Calculated properties

B2 NbRu (Pm3̄m) by PBE → lattice constant a 3.171 Å, density 10.10 g cm⁻³, average nearest-neighbor distance ⟨d_NN⟩ 2.746 Å [experiment: a = 3.184 Å (diffraction)]
Sr2TiRuO6 (P4/mmm) by r2SCAN → lattice constant a 3.922 Å, length of lattice vector c 7.865 Å, density 5.766 g cm⁻³, average nearest-neighbor distance ⟨d_NN⟩ 2.114 Å, minimum first-shell coordination distance d_min of Ru 1.961 Å, distance from ruthenium to the furthest atom in its first coordination sphere 1.993 Å
LaO₆Sc₂Y (P6̄m2), uniaxial strain ε = +2% along [11̄00] by PBE → lattice constant a 3.725 Å, length of lattice vector c 24.64 Å, density 4.703 g cm⁻³, average nearest-neighbor distance ⟨d_NN⟩ 2.128 Å, minimum first-shell coordination distance d_min of Y 2.326 Å, distance from yttrium to the furthest atom in its first coordination sphere 2.363 Å
Al₂As₂GaP (I4̄m2), +1% equibiaxial strain in (001) by PBE → lattice constant a 4.048 Å, length of lattice vector c 16.77 Å, density 3.681 g cm⁻³, average nearest-neighbor distance ⟨d_NN⟩ 2.449 Å, minimum first-shell coordination distance d_min of Ga 2.485 Å, distance from gallium to the furthest atom in its first coordination sphere 2.485 Å
FeP₈W (P3̄1c) by PBE → lattice constant a 6.183 Å, length of lattice vector c 8.764 Å
ordered Si₀.₅Ge₀.₅ (R3̄m), +1% equibiaxial strain in (0001) by PBEsol → lattice constant a 3.972 Å, length of lattice vector c 19.14 Å, density 3.837 g cm⁻³, average nearest-neighbor distance ⟨d_NN⟩ 2.386 Å, minimum first-shell coordination distance d_min of Ge 2.423 Å, distance from germanium to the furthest atom in its first coordination sphere 2.466 Å
Ga₂O₄Zn spinel, uniaxial strain ε = +1% along [111] by PBEsol → lattice constant a 8.360 Å, density 6.112 g cm⁻³, average nearest-neighbor distance ⟨d_NN⟩ 1.981 Å, minimum first-shell coordination distance d_min of O 1.972 Å, distance from oxygen to the furthest atom in its first coordination sphere 2.001 Å, mean transverse normal strain -0.238 % [experiment: unstrained Ga2O4Zn (Fd-3m): density 6.15 g/cm³; unstrained Ga2O4Zn (spinel, Fd-3m): a = 8.33 Å (X-ray diffraction)]
CSiZr (Fdd2), 1.5 GPa by PBE (remark: doubtful) → lattice constant a 5.864 Å, b 6.984 Å, length of lattice vector c 8.332 Å, average nearest-neighbor distance at the 3-coordinate Zr site 2.252 Å